DFT results

With GFN1-xTB (tight binding), we obtain for monoclinic ordered AlP0.5As0.5 in Cm, #8 (-0.5% strain applied along the [100] axis) a cell volume per atom of 21.4 Å^3/atom.
With AM05, we obtain for orthorhombic TiVGe2Si2 in F222, #22 (lattice fixed to that of TiTaGe2Si2) a calculated band gap Eg of 0.00 eV.
Calculations on Mg4Hg2SeSTe4 in C2 with DFT (r2SCAN) yield a cell volume per atom of 31.2 Å^3/atom.
Calculations on cubic ZrAl2 in Fd-3m, #227 with HSEsol yield a calculated band gap Eg of 0.00 eV. In the lab, ZrAl2 (P63/mmc) shows a band gap of 0 eV (a metal, no gap).
Calculations on γ-Si3N4 in Fd-3m, #227 with DFT (PBEsol) yield a crystal density of 4.013 g/cm³, an average distance from each atom to its closest neighbor of 1.806 Å, a cell parameter a of 7.744 Å and a minimum distance from Si to any other atom of 1.776 Å. In experiments on it, the density is 4 g/cm³ (cubic spinel, X-ray density, X-ray diffraction) and a = 7.8 Å (γ, powder, X-ray diffraction).
Calculations on monoclinic NbMoS3 in P21/m, #11 with DFT (PBE) yield an average first-shell bond length around the S site of 2.513 Å.
Calculations on tetragonal Li4NH in I41/a, #88 (biaxially strained by -2% in the (100) plane) with DFT (PBEsol) yield a CBM effective mass of 0.48 m₀.
Calculations on orthorhombic Zr3SiO8 in Pmm2, #25 (lattice fixed to that of Zr3TiO8) with DFT (PBEsol) yield a CBM effective mass of 0.53 m₀.
With WC, we obtain for monoclinic Ge2ZnO3 in C2/m, #12 a CBM effective mass of 0.96 m₀.
With DFT (r2SCAN), we obtain for monoclinic TaSi3C2Ge2 in Pm, #6 a D(E) averaged from about 0.2 eV below to about 0.2 eV above EF of 0.155 states/eV per atom.
Calculations on rhombohedral In2Ga3As3Bi2 in R3m, #160 with PET-OMat-S (machine-learned potential) yield a compression modulus of 39 GPa.
With DFT (PBE), we obtain for HfSn3S4O4 in Cmmm an enthalpy of formation of -1.12 eV atom⁻¹.
Calculations on CuIn in P4/mmm (started as Cmmm) with DFT (PBEsol) yield a calculated band gap Eg of 0.00 eV.
With DFT (LDA), we obtain for rhombohedral Nb2Si3C5 in R3m, #160 a D(E) averaged from about 0.2 eV below to about 0.2 eV above EF of 0.248 states/eV per atom.
With DFT (PBE), we obtain for SnPb4Si in P3m1 (at 1.5 GPa) a calculated band gap Eg of 0.00 eV.
With DFT (PBEsol), we obtain for anti-ThCr2Si2-type Er2BiO2 a cell parameter a of 3.807 Å, a unit cell dimension c of 13.67 Å, a crystal density of 9.644 g/cm³, an average distance from each atom to its closest neighbor of 2.466 Å, a shortest center-to-vertex distance in the O coordination polyhedron of 2.192 Å and a d_max from O to its first coordination shell of 2.192 Å. In the lab, it shows a = 3.845 Å (powder).